formula  symmetry  case  functional  remark  result  lab value
Al5 Rh1 Y1  P4/mmm  neutral He interstitial, periodic cell with 56 atoms  vdW-DF3-opt2  doubtful  electronic density of states near the Fermi level (within about 0.4 eV) 0.249 states/eV per atom  -
Ca1 Zn5 Zr4  P4/mmm  (110)-oriented surface, 9.5 Å thin film  r²SCAN+D3(BJ)  -  surface formation energy 1.75 J/m²  -
Ge2 Nd1 Rh2  I4/mmm  (100)-oriented surface, 4.1 Å thin film  PBEsol+SOC  -  surface formation energy 1.67 J/m²  -
Co7 Ge6 Hf4  Im-3m  substitutional Ti on the Hf site, 1 out of 8  PBEsol  -  substitutional energy 0.35 eV  -
Ag1 F1 O1  C2/m  (010)-oriented surface, 7.2 Å thin film  r²SCAN+D3(BJ)  doubtful: the cell's symmetry or starting geometry may have kept it from a lower structure  electronic density of states near the Fermi level (within about 0.2 eV) 0.697 states/eV per atom  -
Al2 C2 Cr3 W1  P3m1  -  r2SCAN  -  bulk modulus B_0 211 GPa  -
WMoAl2  P4mm  neutral Mo vacancy, 32-atom cell, from the pure elements  LDA  doubtful: it includes the strain energy of another functional's geometry  ΔE_f 3.29 eV  -
Ir1 Mn1 Sn1 Ti1  F-43m  (110)-oriented surface, 8.7 Å thin film  LDA  -  net spin moment 0.77 μB per atom  -
CaAg2In  P63/mmc  (10-10) surface, 4.1 Å film  PBEsol  -  surface formation energy 1.02 J/m²  -
As2 Mo3 P6 W1  Cm  substitutional Te on the P site (site 2 of 6), 1 out of 18  PET-OMAD-S (machine-learned potential)  -  substitutional energy 2.41 eV  -
Se1 Te1 Zr1  Cm  substitutional As on the Te site (site 1 of 4), 1 out of 12  HSE06+D3(BJ)  -  electronic density of states near the Fermi level (within about 0.4 eV) 0.126 states/eV per atom  -
Mn3 Nb2 Pt1  R-3m  substitutional Ni on the Pt site, 1 out of 4  r2SCAN  -  substitutional energy 0.51 eV  -
Ag1 Cu1 In2 Se4  I-42m  (100)-oriented surface, 14.8 Å thin film  PBEsol  -  ionization potential (IP) 5.53 eV  -
Hf2 Te6 V1  C2/m  -  rVV10  -  wavenumber of the lowest-lying optical phonon at the Brillouin zone centre (negative if imaginary) 41.22 cm-1  -
Ag2 La1 Mg1  P63/mmc  substitutional Cd on the Ag site, 1 out of 16  PBEsol  -  electronic density of states near the Fermi level (within about 0.4 eV) 0.707 states/eV per atom  -
Cu1 Sn1 Zr1  P-6m2  (11-20)-oriented surface, 6.6 Å thin film  r2SCAN  -  surface formation energy 1.53 J/m²  -
W2Mo2STe7  P1  neutral H interstitial, 24-atom cell, from the pure elements  r2SCAN  doubtful: it includes the strain energy of another functional's geometry  ΔE_f 0.65 eV  -
Li1 Se2 Tl1 Zn1  C2/m  -  HSE06  -  volume per atom 24.6 Å^3/atom  -
Pd1 Rh2 Y5  Fmmm  neutral missing Pd atom, periodic cell with 32 atoms  MVS  -  electronic density of states near the Fermi level (within about 0.4 eV) 0.813 states/eV per atom  -
Al1 Y6 Zn5  Cmmm  (010)-oriented surface, 15.0 Å thin film  PET-OMAD-S (machine-learned potential)  -  surface formation energy 1.01 J/m²  -
Mn1 O8 Pt3  -  neutral missing Pt atom in a sheet, periodic cell with 36 atoms  HISS  not the ground state; doubtful  highest spin moment of any atom 2.951 μ_B  -
ordered Ge0.5Si0.5O2  P-421m  (001)-oriented surface, 16.8 Å thin film  PBE0@PBE  -  ionization potential (IP) 8.08 eV  -
Sc1 Zn2 Zr1  Cmcm  (010)-oriented surface, 14.0 Å thin film  BEEF-vdW  doubtful: it includes the strain energy of another functional's geometry  surface formation energy 1.50 J/m²  -
Ag1 Ga1 Te2  P21/c  -  HSE06  -  calculated min. direct gap 1.303 eV  Ag1 Ga1 Te2 (I-42d): band gap 1.15 eV